Computed values

BaSrCrNbO₆ (F4̄3m), ferromagnetic configuration / HSE06 hybrid DFT (remark: doubtful: it includes the strain energy of another functional's geometry) / formation energy -2.9 eV per atom
C₁₂H₂₄N₂Se₂ (P1̄) / DSH / calculated band gap 4.1 eV
Cu₂CoAlO₄ (P3̄m1) / r2SCAN meta-GGA / formation energy -1.7 eV per atom
Ti3MoSi4 (Pmmm) / r2SCAN meta-GGA / formation energy -0.4 eV per atom
LaSnO₂Br (I4mm) / GGA-PBEsol / hole mass (harmonic mean over directions) 1.198 m_e / shear modulus (Hill average) 30.66 GPa / Young's modulus (Hill average) 72.99 GPa / elastic constant C11 114.9 GPa / elastic constant C12 54.20 GPa
MgAuZn₂Ge (I4mm) / r2SCAN meta-GGA / formation energy -0.2 eV per atom
VCuAl (P4/nmm), under biaxial strain of -0.5% in the (100) plane / GGA-PBEsol / density of states within about 0.2 eV of the Fermi level 0.544 states/eV per atom / energy relative to the unstrained cell 0.511 meV/atom / mean in-plane stress, positive in tension -1.083 GPa
SrO (Pm-3m) / r2SCAN meta-GGA / hole mass (harmonic mean over directions) 0.762 m_e
Cs2FeBrF6 (I4/mmm), +1.2% uniaxial strain along [110] / PBEsol+DMFT / largest lasting moment of a d shell in the paramagnet 4.792 μB / largest instantaneous moment of a d shell 4.812 μB
C₂HCl₅ (Pnma), under 1 GPa pressure / LC-ωPBE / calculated band gap 12.3 eV
InGaAlSb₃ (Cm), -1.5% uniaxial strain parallel to [001] / HSE06 hybrid DFT / lattice constant a 14.74 Å / lattice constant b 4.462 Å / lattice constant c 6.192 Å / density 5.181 g/cm³ / mean distance to the nearest neighbour 2.683 Å / shortest distance from Sb to its first shell of neighbours 2.655 Å
Ni₂AuIn₄ (R3̄m) / r2SCAN meta-GGA / lowest optical phonon at the zone centre (negative if imaginary) 72.73 cm⁻¹
TiLi (P4/nmm) / GGA-PBEsol / volume 18 Å³ per atom
TiAgAl₃ (P3m1) / PET-MAD-S 1.6 (machine-learned potential) / lowest optical phonon at the zone centre (negative if imaginary) 136.6 cm⁻¹
NbZn₂ (I4/mmm) / DFT-LDA (remark: without LO-TO splitting) / highest zone-center phonon 235 cm⁻¹
In₂Al₄As₅Sb (P3m1) / r²SCAN+D3(BJ) / calculated band gap 0.9 eV
CaCu2O3 (Cmmm) / PBEsol+DMFT / largest lasting moment of a d shell in the paramagnet 0.784 μB / largest instantaneous moment of a d shell 0.916 μB
SnSiCo6Ge4 (P6/mmm) / GGA-PBEsol (remark: doubtful) / density of states within about 0.4 eV of the Fermi level 0.565 states/eV per atom
Hf₄Mo (R3̄m) / HSE06 hybrid DFT / formation energy 0.1 eV per atom
Mg₂Hg₃Zn₂Se₇ (R3m) / r2SCAN meta-GGA / formation energy -0.7 eV per atom
CaRh₃Ge₂ (P6/mmm) / GGA-PBEsol / formation energy -0.7 eV per atom
GaAl₄AsSb₄ (Imm2) / revTPSS / calculated smallest direct gap 0.735 eV
Ba2AuO2I (R-3m) / GGA-PBEsol / formation energy -2.0 eV per atom
ZrNbMn₂Ge₂ (P4mm) / PET-OMat-S (machine-learned potential) / formation energy -0.5 eV per atom
PbSn₂MgTe₄ (Pmm2) / HSE06 hybrid DFT / calculated smallest direct gap 0.574 eV
Pb₂SeTe (Pmn2₁), fixed Sn₂SeTe cell / GW (G0W0@HSE06) / calculated smallest direct gap 0.608 eV; vs experimental value: unstrained PbSe0.5Te0.5 (alloy, Fm-3m): band gap 0.3 eV (300 K, optical gap)
Au2SnSb2 (R-3m), -1.5% biaxial strain in the (0001) plane / r2SCAN meta-GGA / volume 24 Å³ per atom
RbAlBiH (R3m) / HSE06 hybrid DFT / electron effective mass 0.08 electron masses
In₂Al₄P₅Sb (P3m1), under biaxial strain of +1.5% in the (101̄0) plane / HSE06 hybrid DFT / volume 24 Å³ per atom
CsSrP (P4/nmm) / r2SCAN meta-GGA / elastic Debye temperature 156.5 K
Sr2CdZnO2S2 (P3m1) / HSE06 hybrid DFT / calculated smallest direct gap 3.192 eV / hole mass (harmonic mean over directions) 0.597 m_e / shear modulus (Hill average) 29.80 GPa / Young's modulus (Hill average) 77.49 GPa / elastic constant C11 109.9 GPa / elastic constant C12 48.44 GPa
In₂AlN₂Sb (P3m1) / PET-OMAD-S (machine-learned potential) / volume 18 Å³ per atom